DFT results

PET-OMat-S (machine-learned potential) run on tin diselenide (SnSe2) (Pa-3) (remark: doubtful: the cell is unstable against strain in DFT) finished: polycrystalline longitudinal sound velocity = 3.344 km/s, polycrystalline transverse sound velocity = 1.170 km/s, ΘD (elastic) = 133.3 K [measured: SnSe2 (1T, CdI2-type, P-3m1): Debye temperature = 180 K (powder, calorimetric, low-temperature heat capacity)]
PET-MAD-S 1.6 (machine-learned potential) run on Ti (Fm-3m) finished: polycrystalline longitudinal sound velocity = 5.019 km/s, polycrystalline transverse sound velocity = 2.123 km/s, ΘD (elastic) = 274.1 K [measured: Ti (P63/mmc): longitudinal speed of sound = 6070 m/s (298 K), transverse speed of sound = 3.12 km/s; Ti (hcp, P63/mmc): Debye temperature = 430 K]
MACE-MPA-0 (machine-learned potential) run on cubic perovskite yttrium orthoaluminate (Pm-3m) finished: polycrystalline longitudinal sound velocity = 8.245 km/s, polycrystalline transverse sound velocity = 4.905 km/s, ΘD (elastic) = 744.9 K [measured: YAlO3 (perovskite structure, Pnma): longitudinal speed of sound = 8.12 km/s (polycrystal), transverse speed of sound = 4.57 km/s (polycrystal)]
SevenNet-0 (machine-learned potential) run on CdLi6Cl8 (Fm-3m) finished: polycrystalline longitudinal sound velocity = 4.520 km/s, polycrystalline transverse sound velocity = 2.550 km/s, ΘD (elastic) = 317.5 K
MACE-MPA-0 (machine-learned potential) run on SnPtAlLi (F-43m), in the LiMgPtSn lattice finished: polycrystalline longitudinal sound velocity = 3.057 km/s, polycrystalline transverse sound velocity = 0.527 km/s, ΘD (elastic) = 69.74 K
EAM (force field) run on Pt3Fe (Pm-3m), on the lattice of Ni3Fe finished: polycrystalline longitudinal sound velocity = 5.525 km/s, polycrystalline transverse sound velocity = 1.622 km/s, ΘD (elastic) = 246.8 K
PET-OMat-S (machine-learned potential) run on titanium nitride (TiN) (Fm-3m), in the ScN lattice finished: polycrystalline longitudinal sound velocity = 7.504 km/s, polycrystalline transverse sound velocity = 4.465 km/s, ΘD (elastic) = 651.4 K [measured: unstrained TiN (B1, Fm-3m): Debye temperature = 636 K (calorimetric, computed per mole of metal atoms, not per mole of all atoms, low-temperature specific heat); unstrained TiN (Fm-3m): longitudinal speed of sound = 9.4 km/s (Brillouin scattering), transverse speed of sound = 5.72 km/s (Brillouin scattering)]
DFT-PBEsol run on RuCo (P4/mmm) finished: polycrystalline longitudinal sound velocity = 6.889 km/s, polycrystalline transverse sound velocity = 3.955 km/s, ΘD (elastic) = 575.8 K
PET-MAD-S 1.6+D3(BJ) (machine-learned potential) run on TiO2 (Pa-3), on the lattice of SnO2 finished: polycrystalline longitudinal sound velocity = 7.523 km/s, polycrystalline transverse sound velocity = 4.218 km/s, ΘD (elastic) = 629.2 K [measured: unstrained TiO2 (phase not stated): longitudinal speed of sound = 9.26 km/s (298 K); unstrained TiO2 (rutile, P42/mnm): transverse speed of sound = 5.4 km/s (single crystal), Debye temperature = 778.1 K (298 K, from elastic constants, Hill average of single-crystal elastic constants, resonance)]
CHGNet 0.3.0 (machine-learned potential) run on spinel magnesium ferrite (remark: not the ground state) finished: polycrystalline longitudinal sound velocity = 6.252 km/s, polycrystalline transverse sound velocity = 3.165 km/s, ΘD (elastic) = 472.9 K
MACE-MPA-0 (machine-learned potential) run on CrH2 (Fm-3m) (remark: not the ground state) finished: polycrystalline longitudinal sound velocity = 6.213 km/s, polycrystalline transverse sound velocity = 3.725 km/s, ΘD (elastic) = 684.1 K
GFN1-xTB (tight binding) run on BC8 germanium finished: polycrystalline longitudinal sound velocity = 4.486 km/s, polycrystalline transverse sound velocity = 2.500 km/s, ΘD (elastic) = 293.3 K [measured: Ge (Fd-3m): longitudinal speed of sound = 5.18 km/s (293 K), transverse speed of sound = 3.1 km/s (293 K); Ge (diamond structure, Fd-3m): Debye temperature = 370 K (approximate value)]